DFT results

| Formula | Symmetry | System | Method | Remark | Result | observed |
|---|---|---|---|---|---|---|
| MoSeTe | P3̄m1 | -1.2% equibiaxial strain in (0001) | HSE06@PBE | - | theoretical band gap 0.8 eV | - |
| W4CrN5 | I4/m | at 3 GPa | r2SCAN | - | net magnetic moment 0.3 μB/atom | - |
| Na2SeO4 | Fddd | +2.4% uniaxial strain along [001], other dimensions held | HSE06 | - | theoretical band gap 5.2 eV | - |
| DyTaO4 | P2/c | - | PET-OMat-S (machine-learned potential) | - | volume 13 Å³/atom | volume = 12.36 Å³/atom (diffraction) |
| RuCoNi₂Si₈ (ruthenium cobalt nickel silicide) | P4mm | - | r2SCAN | - | density of states within about 0.4 eV of the Fermi level 0.262 states/eV per atom | - |
| B6N3AsP2 | Cm | - | PBEsol | - | volume 9 Å³/atom | - |
| NaLiNbO2 | P3m1 | - | MACE-MPA-0 (machine-learned potential) | - | bulk modulus 79 GPa | - |
| rutile O₂Sn | - | +0.75% equibiaxial strain in (110) | GLLB-SC | - | mean electron effective mass 0.24 m_e | unstrained O2Sn (P42/mnm): electron mass = 0.3 m_e (density-of-states) |
| B3 OZn | - | -1% equibiaxial strain in (111) | Tersoff (force field) | without LO-TO splitting | highest zone-center phonon frequency 673 cm-1 | unstrained OZn (P63mc): highest zone-centre phonon = 551.7 cm⁻¹ (single crystal, 10 K, inelastic neutron scattering) |
| ordered Hf₀.₆Ti₀.₄N | R3̄m | -2.4% equibiaxial strain in (0001) | PBE | - | lattice constant a 3.073 Å; lattice constant c 38.82 Å; density 11.00 g/cm³; mean distance to the nearest neighbour 2.181 Å; shortest distance from Ti to its first shell of neighbours 2.152 Å; longest distance from Ti to its first shell of neighbours 2.164 Å | - |
| Ni3Ag3Sn2 | Pmm2 | - | PBEsol | - | lattice constant a 4.433 Å; lattice constant b 5.670 Å; lattice constant c 4.849 Å; density 10.04 g/cm³; mean distance to the nearest neighbour 2.706 Å; shortest distance from Ni to its first shell of neighbours 2.647 Å | - |
| AlO₄P | P6₃mc | +2.4% equibiaxial strain in (0001) | PBE+D4 | - | mean electron effective mass 0.59 m_e | - |
| chalcopyrite AgGaSe2 | I-42d | -3.6% biaxial strain in the (001) plane | HSE06@PBE | - | theoretical band gap 1.3 eV | unstrained AgGaSe2 (I-42d): band gap = 1.83 eV (polycrystal, 10 K, photoluminescence) |
| intermetallic Ni₃Ag₃Al₂ | Pmm2 | +2% equibiaxial strain in (001) | LDA | - | density of states within about 0.2 eV of the Fermi level 0.593 states/eV per atom; energy relative to the unstrained cell 6.562 meV/atom; mean in-plane stress, positive in tension 3.870 GPa | - |
| F₅OSnV | C2/m | - | PBE+U | - | largest spin moment on one atom 1.000 μB | - |
| KTeSeO6 | Imma | - | PBE | - | theoretical band gap 0.0 eV | - |
| ordered Sn₀.₇₅Si₀.₂₅O₂ | P2/m | P = 10 GPa | GLLB-SC | - | theoretical smallest direct gap 4.238 eV | - |
| InGaSSe | P3m1 | -3% biaxial strain in the (0001) plane | LDA | - | hole mass (harmonic mean over directions) 0.372 m_e | - |
| Cr₃ZnN (chromium zinc nitride) | Pm3̄m | - | PET-OMat-S (machine-learned potential) | - | elastic Debye temperature 505.6 K | - |
| SiTeZr | P4/nmm | - | PBE+D3(BJ) | - | volume 21 Å³/atom | volume = 21.58 Å³/atom (diffraction) |
| ScBi₂RuO₆ (scandium bismuth ruthenium oxide) | R3 | - | SevenNet-0 (machine-learned potential) | - | bulk modulus 88 GPa | - |
| intermetallic Li₂RhPtGa₄ | R3̄m | +1% equibiaxial strain in (0001) | PBE | - | density of states within about 0.2 eV of the Fermi level 0.330 states/eV per atom; energy relative to the unstrained cell 1.768 meV/atom; mean in-plane stress, positive in tension 2.008 GPa | - |
| ZrTaTi2Si4 | Pmmm | - | LDA | - | density of states within about 0.2 eV of the Fermi level 0.522 states/eV per atom | - |
| β-NNb₂ | P3̄1m | under biaxial strain of +2.4% in the (0001) plane, other dimensions fixed | PET-OMAD-S (machine-learned potential) | - | energy relative to the unstrained cell 22.61 meV/atom; mean in-plane stress, positive in tension 10.86 GPa | - |